Calculated properties

Within DFT (r2SCAN), NiCuIn (space group P3m1, trigonal) is found to have an atomic volume of 14.2 Å³ per atom. When SrFCl (P4/nmm) is measured, the volume is 19.74 Å³/atom (diffraction). matlockite-type SrFCl (space group P4/nmm) was studied in SCAN, where its atomic volume equals 19.7 Å³ per atom. Measurements on SrSi2 (P4132) find a volume of 23.26 Å³/atom (diffraction). strontium disilicide (SrSi2) (space group R-3m, rhombohedral) was studied in MACE-MPA-0 (machine-learned potential), where its atomic volume equals 23.8 Å³ per atom. Cr3Si-type triniobium aluminide was studied in PET-OMat-S (machine-learned potential), where its atomic volume equals 17.7 Å³ per atom.